How well do first-principles methods describe KHPO3F (P21)?

Volume
- calculated, DFT-r2SCAN: 13.84 Å³/atom
- experiment: 14.00 Å³/atom (diffraction)